Formula & Symmetry & System & Method & Remark & Result & expt. \\
\hline
Ti3InGe & Pm-3m & - & vdW-DF2 & - & DOS near EF (about ±0.2 eV) 1.201 states/eV per atom & - \\
TiMoN & I4₁md & - & PET-OMat-S (machine-learned potential) & - & wavenumber of the lowest-lying optical phonon at the Brillouin zone centre (negative if imaginary) 121.0 cm-1 & - \\
InGaAlAs₃ & Imm2 & - & DFT-PBEsol & - & computed E_gap 0.45 eV & - \\
BeCdSSe & P3m1 & -1.5% (0001) biaxial strain & PBEsol on HSE06 bands + spin-orbit coupling & - & spherically averaged electron mobility μn (300 K) 370.5 cm²/(V s); mean electron mobility in the plane of strain at 300 K 293.5 cm²/(V s); μn (300 K, normal to strain plane) 524.7 cm²/(V s); one-third of the trace of the hole mobility tensor at 300 K 71.67 cm²/(V s); average hole mobility in the strained plane at 300 K 92.28 cm²/(V s); 300 K hole mobility in the direction normal to the strained plane 30.45 cm²/(V s) & - \\
BeZnS₂ & P3m1 & - & DFT-PBEsol & - & direction-averaged hole mass mh (harmonic mean) 0.548 mₑ; GH 44.36 GPa; E_VRH 113.4 GPa; C11 141.9 GPa; C12 56.74 GPa & - \\
NaN3 & R-3m & at 3 GPa & DFT-PBEsol & - & wavenumber of the lowest-lying optical phonon at the Brillouin zone centre (negative if imaginary) 138.1 cm-1 & - \\
Ba2CuO2Cl & R-3m & +1.5% uniaxial strain along [0001] & DFT-PBEsol & doubtful & lattice constant a 4.213 Å & unstrained Ba2CuO2Cl (R-3m): a = 4.264, c = 28.57 Å (diffraction) \\
BPS₄ & I-4 & - & DFT-PBEsol & - & direction-averaged hole mass mh (harmonic mean) 0.539 mₑ; GH 28.18 GPa; E_VRH 68.10 GPa; C11 77.95 GPa; C12 -2.49 GPa & - \\
O3-NaCoO2 & R-3m & +1% biaxial strain in the (0001) plane & B3LYP & - & computed min. direct gap 4.210 eV & - \\
GeC & R-3m & +1.2% (0001) biaxial strain & DFT-PBEsol & - & εzz (z normal to the (0001) plane) -0.202 % & - \\
beta-SrCN₂ & R-3m & +0.8% (0001) biaxial strain & DFT-PBEsol & - & lattice constant a 3.977 Å; length of lattice vector c 14.99 Å; crystal density 3.097 g/cc; average nearest-neighbor distance ⟨dNN⟩ 1.583 Å; minimum first-shell distance around Sr 2.619 Å; maximum distance from Sr to its first-shell neighbors 2.619 Å & unstrained SrCN2 (R-3m): a = 3.973, c = 15.028 Å (293 K, diffraction) \\
B1 CaSe & - & - & DFT (LDA) & - & C44 28.40 GPa; Poisson's ratio (Hill) 0.231; vL (polycrystal) 5.150 km/s; vt (polycrystal) 3.047 km/s; Debye temperature ΘD from the average sound velocity 346.4 K & - \\